First-principles data

## tetragonal W2LaLiO8 (I-4)
GGA-PBE results
theoretical direct band gap: 4.111 eV

## L12 SnPt3 (Pm-3m)
DFT-LDA results
average volume per atom: 15.7 A^3/atom
experiment: volume = 16.00 Å³/atom (diffraction)

## tetragonal W5Ge3 (I4/mcm)
r²SCAN results
remark: doubtful: it includes the strain energy of another functional's geometry
E_f: 0.21 eV/atom

## tetragonal ordered Sc0.5Al0.5N (P4/mmm), at 3 GPa
PBE0 results
theoretical electronic band gap: 2.54 eV

## monoclinic Sn6In2CuAu (C2)
revPBE results
remark: doubtful
mean density of states in a window of roughly ±0.2 eV centred on EF: 0.403 states/eV per atom

## monoclinic ordered Mg0.125Zn0.875O (Pm), -1.6% biaxial strain in the (010) plane
GGA-PBE results
lattice constant a: 7.641 angstrom
length of lattice vector b: 3.350 angstrom
unit cell dimension c: 7.642 angstrom
volumetric mass density: 5.192 g cm⁻³
mean nearest-neighbour distance: 1.989 angstrom
minimum first-shell coordination distance d_min of O: 1.974 angstrom

## PbSnSTe (R3m), +2.4% biaxial strain in the (11-20) plane
revPBE results
energy relative to the unstrained structure: 5.229 meV/atom
average of the two in-plane principal stresses (tension taken as positive): 1.058 GPa

## β-MnO2, +2.25% uniaxial strain along [110]
GGA-PBEsol results
average strain perpendicular to the loading direction: -0.343 %

## hexagonal InAg (P-6m2), +2% uniaxial strain along [11-20], other dimensions held
GGA-PBEsol results
mean nearest-neighbour distance: 2.923 angstrom
minimum first-shell coordination distance d_min of In: 2.923 angstrom
distance from indium to the furthest atom in its first coordination sphere: 3.255 angstrom

## BaCoOSe (Cmcm), +1.2% biaxial strain in the (001) plane
GGA-PBEsol results
theoretical electronic band gap: 0.00 eV

## monoclinic LuLaSi2O7 (C2), +4.5% shear strain between [100] and [010]
PBE0@PBE results
theoretical electronic band gap: 7.46 eV

## Hf3S5Se, free-standing 2D crystal
rev-vdW-DF2 results
remark: without LO-TO splitting
highest-frequency Γ mode without LO–TO splitting: 317 1/cm

## orthorhombic CoFeB2 (Amm2), +1% uniaxial strain along [100]
GGA-PBE results
distance from boron to the furthest atom in its first coordination sphere: 1.847 angstrom
average strain perpendicular to the loading direction: -0.390 %

## orthorhombic Ni3CoSi8 (Pmmm), +2% biaxial strain in the (001) plane
GFN1-xTB (tight binding) results
average volume per atom: 14.8 A^3/atom

## trigonal AlGaInAs3 (P3m1)
GFN1-xTB (tight binding) results
average volume per atom: 23.6 A^3/atom

## trigonal ordered SnS1.25Se0.75 (P3m1)
HSE03 results
theoretical electronic band gap: 0.77 eV
experiment: SnS1.25Se0.75 (alloy, P-3m1): optical gap = 1.71 eV (300 K, piezoreflectance)

## cubic YC6 (Pm-3m), on the lattice of YB6
r²SCAN results
mean density of states in a window of roughly ±0.2 eV centred on EF: 0.299 states/eV per atom

## monoclinic MnCdTe2 (Cm), +0.75% shear strain between [100] and [010]
GGA-PBEsol results
mean nearest-neighbour distance: 2.704 angstrom
minimum first-shell coordination distance d_min of Cd: 2.790 angstrom
distance from cadmium to the furthest atom in its first coordination sphere: 2.812 angstrom

## cubic Zr2BiKO6 (Fm-3m)
r²SCAN results
average volume per atom: 14.1 A^3/atom

## cubic Sn3ZrC4 (P-43m), +1.5% uniaxial strain along [001]
HSE06@PBE results
theoretical direct band gap: 2.996 eV

## pyrite IrO2, +2% biaxial strain in the (111) plane, other dimensions held
GGA-PBEsol results
remark: doubtful
mean density of states in a window of roughly ±0.4 eV centred on EF: 0.628 states/eV per atom

## SiSe2 (C2)
GGA-PBE results
electron band mass: 0.49 m0

## tetragonal SbGa2N2As (I-4m2)
PBE+D3(BJ) results
average volume per atom: 17.7 A^3/atom

## KNaCl2 (P-3m1), +0.75% biaxial strain in the (0001) plane
GGA-PBE results
average volume per atom: 27.8 A^3/atom

## rhombohedral Sn2CoCu4Ag (R3m)
GGA-PBEsol results
average volume per atom: 14.3 A^3/atom

## monoclinic ordered Ge1.5Si1.5N4 (Pm), -1% biaxial strain in the (001) plane
GGA-PBE results
lattice constant a: 7.826 angstrom
length of lattice vector b: 2.996 angstrom
unit cell dimension c: 7.935 angstrom
volumetric mass density: 4.232 g cm⁻³
mean nearest-neighbour distance: 1.773 angstrom
minimum first-shell coordination distance d_min of Si: 1.741 angstrom

## cubic spinel In2ZnO4, +1% uniaxial strain along [111]
DFT-LDA results
remark: doubtful
hole eff. mass (directional harmonic avg.): 1.603 m0

## monoclinic GaNiBaF7 (C2/c)
r²SCAN results
magnetic moment per atom: 0.20 Bohr magnetons per atom

## trigonal ReMo2S6 (P3m1), at 2 GPa
PBE+D3(BJ) results
lattice constant a: 3.132 angstrom
unit cell dimension c: 17.50 angstrom
volumetric mass density: 6.373 g cm⁻³
mean nearest-neighbour distance: 2.392 angstrom
minimum first-shell coordination distance d_min of Re: 2.384 angstrom
distance from rhenium to the furthest atom in its first coordination sphere: 2.401 angstrom

## RbAgI2 (P-3m1)
PET-MAD-S 1.6 (machine-learned potential) results
average volume per atom: 37.2 A^3/atom

## tetragonal ordered Hf0.25Zr0.75O2 (P4/mmm), at 5 GPa
PET-OMAD-S (machine-learned potential) results
average volume per atom: 10.5 A^3/atom

## VO2(R)
GGA-PBE results
mean density of states in a window of roughly ±0.2 eV centred on EF: 0.463 states/eV per atom
electron spin polarization in an energy window around EF: 98.11 %
largest single-site spin moment (m_max): 1.213 Bohr magnetons